Calculated properties

Ag3Pd2Sn intermetallic (space group #5), under 2.5 GPa; r2SCAN+SOC; electronic density of states near the Fermi level (within about 0.2 eV): 0.320 states/eV per atom
TiCuPt3Al intermetallic (space group #38), at the lattice parameters of TiCuAg3Al; r2SCAN; electronic density of states near the Fermi level (within about 0.2 eV): 0.570 states/eV per atom
ordered LaPtSi0.5Ge1.5 (space group #38), +1.5% uniaxial strain parallel to [001]; OFR2; electronic density of states near the Fermi level (within about 0.2 eV): 0.361 states/eV per atom
Hf2ZrVN4 (hafnium zirconium vanadium nitride) (space group #47), at the lattice parameters of Hf2ZrTiN4; HSE06; electronic density of states near the Fermi level (within about 0.2 eV): 0.189 states/eV per atom; spin polarization near the Fermi level: -17.50 %; arithmetic mean of the Voigt and Reuss shear moduli: 177.7 GPa; Hill Young's modulus EH: 438.1 GPa; maximum spin magnetic moment on a single atom: 2.080 Bohr magnetons; VRH Poisson's ratio: 0.232
VCuCd2 (space group P4/mmm); N12 (remark: not the ground state); electronic density of states near the Fermi level (within about 0.2 eV): 0.681 states/eV per atom; mean magnitude of the group velocity on the Fermi surface: 3.116 10⁵ m/s; spin polarization near the Fermi level: -45.40 %; arithmetic mean of the Voigt and Reuss shear moduli: 39.98 GPa; Hill Young's modulus EH: 104.9 GPa; elastic stiffness c11: 128.0 GPa
kravtsovite (Ag2PdS); HSE06; electronic density of states near the Fermi level (within about 0.2 eV): 0.075 states/eV per atom
Ta4IrZn3 (space group Pmmm); LDA; electronic density of states near the Fermi level (within about 0.2 eV): 0.520 states/eV per atom
Ti3NiS6 (space group R-3), +3% uniaxial strain along [1-100]; AM05; electronic density of states near the Fermi level (within about 0.2 eV): 0.366 states/eV per atom
Ge2Te2Se (space group Cmc21); HSE06; electronic density of states near the Fermi level (within about 0.2 eV): 0.353 states/eV per atom
ordered CoRuGe0.5Si0.5 (space group #99); r2SCAN; electronic density of states near the Fermi level (within about 0.2 eV): 0.745 states/eV per atom; spin polarization near the Fermi level: -11.14 %; maximum spin magnetic moment on a single atom: 1.841 Bohr magnetons
GeSnPAs (space group I212121); HSE06; electronic density of states near the Fermi level (within about 0.2 eV): 0.190 states/eV per atom
Nb6ZnBi2 intermetallic (space group #189), at the lattice parameters of Zr6ZnBi2; mBEEF; electronic density of states near the Fermi level (within about 0.2 eV): 0.770 states/eV per atom
ScCo intermetallic (space group #63); r2SCAN; electronic density of states near the Fermi level (within about 0.2 eV): 0.850 states/eV per atom; mean magnitude of the group velocity on the Fermi surface: 1.795 10⁵ m/s
Heusler GaRu2Ti (space group #225); LDA; electronic density of states near the Fermi level (within about 0.2 eV): 0.889 states/eV per atom; mean magnitude of the group velocity on the Fermi surface: 3.344 10⁵ m/s
RuPt5 intermetallic (space group #12), under 16 GPa; r2SCAN+rVV10; electronic density of states near the Fermi level (within about 0.2 eV): 1.294 states/eV per atom
GdCoPbSi2 (gadolinium cobalt lead silicide) (space group #39), under 10 GPa; PBEsol; electronic density of states near the Fermi level (within about 0.2 eV): 0.407 states/eV per atom; spin polarization near the Fermi level: -8.58 %; maximum spin magnetic moment on a single atom: 6.901 Bohr magnetons
CMn6N2 (space group #162), under 10 GPa; r2SCAN; electronic density of states near the Fermi level (within about 0.2 eV): 0.488 states/eV per atom; spin polarization near the Fermi level: 4.51 %; maximum spin magnetic moment on a single atom: 2.371 Bohr magnetons
BaMgCu intermetallic (space group #129), at the lattice parameters of BaMgAu; HSE06; electronic density of states near the Fermi level (within about 0.2 eV): 0.651 states/eV per atom
Co4Cu5Ni (space group P2/m), -0.8% uniaxial strain along [100]; r2SCAN; electronic density of states near the Fermi level (within about 0.2 eV): 0.649 states/eV per atom; spin polarization near the Fermi level: -55.09 %; maximum spin magnetic moment on a single atom: 1.920 Bohr magnetons; strain energy: 0.516 meV per atom; stress along the uniaxial loading direction (positive for tension): -1.750 GPa
Ca2Pd6Ga intermetallic (space group #12), -2% uniaxial strain parallel to [100]; HSE06; electronic density of states near the Fermi level (within about 0.2 eV): 0.243 states/eV per atom; strain energy: 2.200 meV per atom; stress along the uniaxial loading direction (positive for tension): -1.957 GPa
Sc5Co4Ga intermetallic (space group #123); PBEsol; electronic density of states near the Fermi level (within about 0.2 eV): 0.510 states/eV per atom; spin polarization near the Fermi level: 15.20 %; maximum spin magnetic moment on a single atom: 0.378 Bohr magnetons
Lu2CuO4 (lutetium copper oxide) (space group #139); LDA+U; electronic density of states near the Fermi level (within about 0.2 eV): 0.098 states/eV per atom
Sr2CaGa2As4 (strontium calcium gallium arsenide) (space group #12), (001) in-plane biaxial strain of -1.2%; PBEsol; electronic density of states near the Fermi level (within about 0.2 eV): 0.101 states/eV per atom; strain energy: 2.021 meV per atom; average in-plane stress (tensile positive): -1.059 GPa
CaInSn intermetallic (space group #194); PBEsol+D3(BJ)+SOC (remark: doubtful); electronic density of states near the Fermi level (within about 0.2 eV): 0.365 states/eV per atom
Sc2Zn (space group I4/mmm); r2SCAN; electronic density of states near the Fermi level (within about 0.2 eV): 1.236 states/eV per atom; mean magnitude of the group velocity on the Fermi surface: 2.049 10⁵ m/s
MnNPb2Sb (space group #123); HSE06 (remark: not the ground state); electronic density of states near the Fermi level (within about 0.2 eV): 0.284 states/eV per atom; spin polarization near the Fermi level: -5.98 %; maximum spin magnetic moment on a single atom: 4.278 Bohr magnetons
C2SbSnZr4 (space group #187), under 9 GPa; LDA; electronic density of states near the Fermi level (within about 0.2 eV): 0.468 states/eV per atom
Be2Hf (space group P6/mmm), +2.25% uniaxial strain along [11-20]; HSE06; electronic density of states near the Fermi level (within about 0.2 eV): 0.386 states/eV per atom; mean magnitude of the group velocity on the Fermi surface: 6.918 10⁵ m/s; strain energy: 5.056 meV per atom; stress along the uniaxial loading direction (positive for tension): 5.306 GPa
cubic Heusler GaMn3, (111) in-plane biaxial strain of +3%; r2SCAN-L; electronic density of states near the Fermi level (within about 0.2 eV): 0.621 states/eV per atom; mean magnitude of the group velocity on the Fermi surface: 2.230 10⁵ m/s; maximum spin magnetic moment on a single atom: 3.209 Bohr magnetons; vs observed: unstrained GaMn3 (I4/mmm): ordered moment 2 μB (powder, for Mn, neutron diffraction)
RuCo2Ni intermetallic (space group #8); OFR2; electronic density of states near the Fermi level (within about 0.2 eV): 1.290 states/eV per atom; mean magnitude of the group velocity on the Fermi surface: 2.593 10⁵ m/s; spin polarization near the Fermi level: -14.17 %; maximum spin magnetic moment on a single atom: 1.503 Bohr magnetons
Mg4CuPdGe2 (magnesium copper palladium germanide) (space group #187), +2% strain along the [1-100] axis, no transverse cell relaxation; BEEF-vdW; electronic density of states near the Fermi level (within about 0.2 eV): 0.378 states/eV per atom; strain energy: 2.259 meV per atom; stress along the uniaxial loading direction (positive for tension): 1.894 GPa
TiPt3Au2 (space group Cmmm); WC; electronic density of states near the Fermi level (within about 0.2 eV): 0.495 states/eV per atom